Simulation summary

CdSnZn2Te4 (I-4), Sb substituting for Cd, 1 in 4 by DFT (PBEsol) (remark: doubtful) -> energy of substitution 1.88 eV
Ti₂PbO₅ (Pmmn, no. 59), neutral Pb monovacancy, 32 atoms per supercell by hybrid DFT (HSE06) -> calculated largest energy gap near the Fermi level 1.968 eV, calculated energy separation between the highest filled and lowest empty states 1.968 eV
ZrFe4Si2 (P42/mnm) by MACE-MPA-0 (machine-learned potential) -> atomic volume 12.7 Å³ per atom
GaIn₂Sr₄ (R3̄m, no. 166) by PET-MAD-S 1.6 (machine-learned potential) -> heat of formation -0.43 eV atom⁻¹
Pd₂Te₂SeS (P2₁, no. 4) by DFT (LDA) -> N(E) within ~0.4 eV of E_F 0.435 states/eV per atom
SiAs₂, two-dimensional (2D) nanosheet by vdW-DF3-opt1 -> EA 4.06 eV
Co₄AsSb₃ (Pmm2, no. 25), neutral As self-interstitial, 32 atoms per supercell, pure elements as reference by PET-OMat-S (machine-learned potential) (remark: doubtful: a label or description may not fit the structure that was computed) -> energy of formation 2.27 eV
Ga₂SeS (R3m, no. 160) by HSE06@PBE -> calculated smallest valence-to-conduction band gap at the same k-point 2.070 eV
SnSr₂ (001) (Pnma, no. 62), thickness t = 20.0 Å by HSEsol -> EA 2.24 eV
Co₂Hf₃Si₃ (Cmcm, no. 63) by hybrid DFT (HSE06) -> calculated energy band gap 0.00 eV
WMo4S10 (Cm) by optB88-vdW -> calculated smallest valence-to-conduction band gap at the same k-point 1.336 eV; vs experiment: Mo0.8W0.2S2 (alloy, P63/mmc): optical gap = 1.82 eV (monolayer, PL emission energy, photoluminescence)
GaAuSe₂ (101) (I4̄2m, no. 121), thickness t = 15.4 Å by DFT (r2SCAN) -> EA 4.39 eV
Y₃PTe₂ (101̄0) (P3̄m1, no. 164), thickness t = 7.1 Å by DFT (r2SCAN) -> work function Φ 3.55 eV
SnGa₅Ti₄ (P4/m, no. 83), Hg substituting for Ga (next to 5 Ga, 1 Sn and 6 Ti), site fraction 1/15 by DFT (PBEsol) -> energy of substitution 0.83 eV
low-temperature orthorhombic NaCN (001) (Pmmn, no. 59), thickness t = 14.6 Å by HISS -> ionization potential 8.80 eV
CuYSrS₃ (010) (P2₁/m, no. 11), thickness t = 3.9 Å by DFT (PBEsol) -> calculated energy band gap 1.98 eV
Pt₃Ba₂ (C2/c, no. 15), neutral Pt monovacancy (site 1 of 2), Ba-rich environment, 30 atoms per supercell by hybrid DFT (HSE06) (remark: doubtful: it includes the strain energy of another functional's geometry) -> energy of formation 0.39 eV
Rh₆Sc₂B (111) (Fm3̄m, no. 225), thickness t = 9.1 Å by HSEsol -> work function Φ 4.47 eV
RhMnSrGe₂, (100)-oriented film, thickness ≈ 8 Å by DFT (PBEsol) -> lattice constant a 4.108 Å, lattice constant b 10.84 Å, average nearest-neighbor distance 2.563 Å, vertical distance between the top and bottom atoms 6.502 Å
ZnSb₂ (P4₃2₁2, no. 96) by DFT (r2SCAN) -> lattice constant a 5.947 Å, c-axis length 21.16 Å
Cr₂B (I4/mcm, no. 140), Cl substituting for B, 25% Cl doping by DFT (PBEsol) -> N(E) within ~0.4 eV of E_F 0.895 states/eV per atom
K₂RbCl₃ (010) (Immm, no. 71), thickness t = 9.5 Å by TPSS -> EA 0.94 eV
IrLi₄O₅ (001) (I4/m, no. 87), thickness t = 7.8 Å by DFT (r2SCAN) -> work function Φ 4.79 eV
BiPtSb (P2₁3, no. 198), neutral Pt-on-Bi antisite defect, 24 atoms per supercell by TM -> N(E) within ~0.4 eV of E_F 0.351 states/eV per atom
Hf₄SiC₂ (P2₁/m, no. 11), neutral Hf monovacancy (3-fold site), 28 atoms per supercell, pure elements as reference by r2SCAN-L (remark: doubtful: it includes the strain energy of another functional's geometry) -> energy of formation 4.53 eV
C49 ZrSi₂ (100), thickness t = 9.2 Å by SCAN+rVV10 -> N(E) within ~0.2 eV of E_F 0.507 states/eV per atom
Al₂Pt₂Ba (I4/mmm, no. 139), Pd substituting for Pt, 25% Pd doping by DFT (r2SCAN) -> N(E) within ~0.4 eV of E_F 0.458 states/eV per atom
InGa2As3 (C2), (100) surface, 6.1 Å film by DFT (PBEsol) -> EA 4.62 eV
Rh₂AsSb (001) (P2₁/c, no. 14), thickness t = 14.4 Å by r2SCAN+SOC (remark: doubtful: it includes the strain energy of another functional's geometry) -> surface formation energy 1.43 J/m2
Ta₂Ba₃LiO₉ (P3̄m1, no. 164), neutral Ba monovacancy (site 1 of 2), 30 atoms per supercell by DFT (PBEsol) -> N(E) within ~0.4 eV of E_F 0.794 states/eV per atom
Ag2HfCl6 (P-31m), sheet, 3 layers by HISS+SOC (remark: doubtful: the cell may not be fully relaxed) -> EA 3.72 eV
WSSe (Pmma), sheet, 2 layers by DFT (r2SCAN) -> calculated smallest valence-to-conduction band gap at the same k-point 1.668 eV; vs experiment: WSSe (alloy, P63/mmc): optical gap = 1.77 eV (1 layer, micro-photoluminescence peak)